Calculated properties

When Tl2SeO3 [P-3] is calculated with r2SCAN+rVV10, the net magnetic moment μ is 0.00 μB/atom.
We ran at 1064 nm, r2SCAN carried to HSE06's gap by Miller's rule on TlV3O8 [Pc] (wavelength: 1064) and found that its largest phase-matchable effective SHG coefficient at 1064 nm is 6.71 pm/V, its NLO FOM d²/n³ (phase-matched, 1064 nm) is 5.67 pm²/V², its powder SHG coefficient at 1064 nm is 8.14 pm/V and its maximum second-order NLO coefficient d with the second harmonic co-polarized with the 1064 nm pump is 10.73 pm/V.
We ran r²SCAN on Sr2ReO3N [Immm] and found that its net magnetic moment μ is 0.00 μB/atom.
When Sr2CuSbBr2 [R3m] is calculated with an independent-particle absorption spectrum (r2SCAN+rVV10, shifted to HSE06's gap), the Δn at 589 nm is 1.006, the n at 589 nm is 3.00 and the computed energy of the absorption threshold above the fundamental gap is 0.61 eV.
We ran GGA-PBEsol on WRePt [P-6m2] and found that its density is 20.84 g/cm3 and its total DOS at the Fermi energy is 1.14 per eV per atom.
When BaLaF5 [Cm] is calculated with r²SCAN, the net magnetic moment μ is 0.00 μB/atom.
We ran HSE06+D3 on Pb3Se2Br2 [R-3m] and found that its mean atomic volume is 30.3 Å³ per atom.
When 3R β-CuSCN [R3m] (temperature: 300, bands: hse06, carriers: holes, doping: 19) is calculated with derived from HSE06 and from r2SCAN's bands fitted to HSE06's (with spin-orbit coupling), the computed band gap in the presence of spin-orbit coupling is 3.38 eV. Experimentally, CuSCN (R3m) has an optical gap of 3.6 eV (β, p-type, absorption edge at 345 nm, diffuse reflectance).
When PtCu3 [Pm-3m] is calculated with r²SCAN, the enthalpy of formation is -0.16 eV per atom. In experiments on it, the formation enthalpy is -43.19 kJ/mol (powder, direct synthesis calorimetry).
We ran r2SCAN+rVV10 on CsCuBr4 [P21/c] and found that its density is 4.24 g/cm3 and its crystal binding energy relative to isolated atoms is 2.68 eV per atom.
When TaO2 [P-42_1m] is calculated with r2SCAN+rVV10, the mean atomic volume is 11.6 Å³ per atom. Measurements on TaO2 (I41/a) find a volume of 11.31 Å³/atom (diffraction).
We ran r2SCAN+D4 on Li2HgO2 [I4/mmm] and found that its enthalpy of formation is -1.39 eV per atom.
We ran PET-OMAD on SrPdPt [Imma] and found that its thermal pressure coefficient at 300 K from a machine-learning potential is 4.01 MPa/K.
We ran r²SCAN on Cs8Hf4AsF21 [P3m1] and found that its mean atomic volume is 21.3 Å³ per atom.
We ran r2SCAN+rVV10 on KSnBr3 [R3c] and found that its net magnetic moment μ is 0.00 μB/atom.
We ran phonons alone in r2SCAN, at 300 K on La2MgSn2 [P4/mbm] and found that its electronic mean free path ℓ at T = 300 K calculated with r²SCAN is 6.1 nm.
We ran r²SCAN on Li5BaCu3 [P6/mmm] and found that its net magnetic moment μ is 0.09 μB/atom.
When CsIn2As2 [I4/mmm] is calculated with GGA-PBE, the density is 5.00 g/cm3, the crystal binding energy relative to isolated atoms is 2.58 eV per atom and the total DOS at the Fermi energy is 0.21 per eV per atom.
We ran r²SCAN on Na2S [R3m] and found that its maximum longitudinal piezoelectric stress coefficient e is 0.84 C/m², its maximum longitudinal piezoelectric strain coefficient d is 25.8 pC/N, its largest longitudinal piezoelectric voltage constant (g_33,max) is 240.3 mV m/N, its max. piezoelectric d_shear over all cuts is 18.8 pC/N, its piezoelectric d coefficient for hydrostatic loading is 24.4 pC/N and its highest electromechanical coupling k² of a plate in the thickness-longitudinal mode is 19.9 %.
When VO2F [Cc] is calculated with HSE06, the computed minimum direct energy gap is 3.50 eV.
We ran r2SCAN+rVV10 on Sr3In3N [Cmcm] and found that its computed band gap is 0.00 eV.
We ran PBEsol, Reuss's bound at 300 K on Y3ThCoC3 [Imm2] and found that its PBEsol Reuss bulk modulus K_R at 300 K is 114 GPa.
We ran r²SCAN on K2NiF4-type Ca2GeO4 [I4/mmm] and found that its enthalpy of formation is -2.70 eV per atom.
When MgRhSeCl3 [P2_1/m] is calculated with r2SCAN+rVV10, the net magnetic moment μ is 0.00 μB/atom.
When KSn3SbTe5 [Cm] (temperature: 300) is calculated with PET-OMAD, anharmonic (SCPH) (on a structure that the potential relaxed and DFT didn't), the minimum static SCPH frequency in the supercell at 300 K with a machine-learning interatomic potential is 16 cm-1, the static frequency of the softest cell-doubling mode at 300 K (SCPH, machine-learned potential) is 19 cm-1, the static SCPH frequency of the lowest zone-center optical mode (when polar) at 300 K using an MLIP is 26 cm-1, the lattice anharmonicity σ from SCPH calculations at 300 K with a machine-learned force field is 0.37, the MLIP-based SCPH lattice vibrational free energy at 300 K is -78.4 meV/atom and the dynamical stabilization temperature (SCPH, machine-learned potential) is 0.0 K.
When LaCuZn [P-6m2] is calculated with r²SCAN, the net magnetic moment μ is 0.00 μB/atom.
We ran HSE06 on LiIn(CO3)2 [R-3] and found that its computed band gap is 5.41 eV.
When OsSbTe [P2_1/c] is calculated with r2SCAN+rVV10, the frequency of the lowest-lying optic mode at the zone centre is 85 cm-1, the highest Γ-point phonon frequency including LO–TO splitting is 254 cm-1 and the mean wavenumber of the polar vibrational modes is 169 cm-1.
When L12 TiPd3 [Pm-3m] is calculated with r²SCAN, the density is 10.33 g/cm3, the E_compound − E_competing phases is 9 meV/atom, the crystal binding energy relative to isolated atoms is 4.90 eV per atom and the total DOS at the Fermi energy is 0.30 per eV per atom.
When ZnBeBr4 [I222] is calculated with r2SCAN+rVV10, the electron effective mass m* is 0.45 mₑ.
We ran r2SCAN+rVV10 on Zn2AlPS2 [Imm2] and found that its density is 3.56 g/cm3, its E_compound − E_competing phases is -2 meV/atom and its crystal binding energy relative to isolated atoms is 3.70 eV per atom.
We ran GGA-PBEsol on CsThS2 [R-3m] and found that its net magnetic moment μ is 0.00 μB/atom.